compound & symmetry & experiment & method & remark & enthalpy of formation [eV atom⁻¹] \\
\hline
As2Bi2Se3Te3 & No. 8 & - & LDA & doubtful: it includes the strain energy of another functional's geometry & -0.10 \\
CaO6SrTi2 & No. 123 & - & r²SCAN & - & -3.46 \\
NbP3Ta2 & No. 26 & - & GGA-PBEsol & doubtful: it includes the strain energy of another functional's geometry & -0.58 \\
O6SnSr2Ti & No. 123 & - & LDA & - & -3.09 \\
TaSTe & P-6m2 & - & LAK & doubtful: it includes the strain energy of another functional's geometry & -0.62 \\
HfZr3N4 & C2/m & - & GGA-PBE & - & -1.77 \\
kappa-CoMo4Zr9 & - & - & GGA-PBE & - & -0.13 \\
chalcopyrite silver gallium sulfide & No. 122 & formation enthalpy = -302.8 kJ/mol (298 K, EMF) & GGA-PBE & - & -0.51 \\
As4CdGa4S & No. 160 & - & r²SCAN & - & -0.52 \\
cassiterite (tin dioxide) & - & formation enthalpy = -138.8 kcal/mol (rutile) & GGA-PBEsol & doubtful: it includes the strain energy of another functional's geometry & -1.74 \\
Bi2CdPb & No. 115 & - & LAK & doubtful: it includes the strain energy of another functional's geometry & 0.26 \\
Cr7KO12 & No. 148 & - & PBE+U & - & -2.10 \\
Nb4O15Ta2 & No. 8 & - & SevenNet-l3i5 (machine-learned potential) & - & -2.59 \\
PbBi & Pm-3m & - & GGA-PBE & - & 0.05 \\
Cd3MgO8Sn2 & No. 6 & - & SevenNet-l3i5 (machine-learned potential) & - & -1.53 \\
PZT 50/50 (Pb2ZrTiO6) & No. 107 & - & MACE-MPA-0 (machine-learned potential) & - & -2.52 \\
MgTiO3 & R3m & MgTiO3 (R-3): formation enthalpy = -1570 kJ/mol (298 K, Kubaschewski's thermochemical tables) & GGA-PBEsol & - & -2.76 \\
GaAlO3 & Cm & - & GGA-PBE & - & -2.36 \\
Fe3O6Se & No. 146 & - & GGA-PBEsol & - & -0.97 \\
MnNi2 & I4/mmm & - & LAK & not the ground state; doubtful: it includes the strain energy of another functional's geometry & 0.16 \\
NiSb2Zn & No. 164 & - & GGA-PBE & - & -0.14 \\
Hf2O6Ti & No. 139 & - & MACE-MPA-0 (machine-learned potential) & - & -3.39 \\
TaHf2N3 & P-6m2 & - & AM05 & doubtful: it includes the strain energy of another functional's geometry & -1.55 \\
PtIr & P-3m1 & - & GGA-PBEsol & - & 0.10 \\
Ti6Co8Ni8Si7 & Fm-3m & - & GGA-PBE & - & -0.66 \\
AgSe & No. 15 & - & PW91 & doubtful: it relaxed to a cell whose proportions differ from the given one's by over 8% & -0.02 \\
MoP3TaW & No. 146 & - & SevenNet-0 (machine-learned potential) & - & -0.67 \\
Br2PPbSc & No. 187 & - & r²SCAN+rVV10 & - & -0.85 \\
AsIn2P & No. 160 & - & GGA-PBEsol & - & -0.21 \\
CoNi6Pt & No. 123 & - & WC & doubtful: it includes the strain energy of another functional's geometry & -0.01 \\
HfTi5C2N2 & C2 & - & GGA-PBEsol & - & -1.18 \\
Br6GePb & No. 149 & - & LDA & doubtful: it includes the strain energy of another functional's geometry & -0.87 \\